compound, symmetry, theory, remark, net moment [μB per atom], observed
Ba2MoO6Os, Fm-3m, r2SCAN+U, -, 0.00, -
Ca2FeGaO5, Ima2, r2SCAN+rVV10, -, 0.00, -
AsF5K3Mo, P-1, r2SCAN+U, -, 0.00, -
F3LiS2Y2, P4mm, r²SCAN, -, 0.00, -
TlMoCl3, P21/m, r2SCAN+U+rVV10, -, 0.00, -
Sb, P4132, GGA-PBE, -, 0.00, -
Nd6O8(O2), C2/m, r²SCAN, 4f moments left out, 0.00, -
GdHOSe, P21/m, r2SCAN+rVV10, -, 0.00, -
LaNi2B2, C2/c, r²SCAN, -, 0.00, -
AlBe2CuSe4, P2221, HSE, -, 0.00, -
Rb2S2TeTi, C2/m, HSEsol, -, 0.00, -
Pb2Hg4CdF10, I4/mmm, r²SCAN, -, 0.00, -
BiLi5S4, R3m, r2SCAN+rVV10, -, 0.00, -
Ho2S3, P6322, r²SCAN, 4f moments left out, 0.00, -
CeCuSn, P63mc, r²SCAN, -, 0.00, "saturation moment per atom 0.3333 μB (in a saturating field, 5 K, VSM magnetisation at 80 kOe)"
CrLi4N3, Cmce, r²SCAN, -, 0.00, -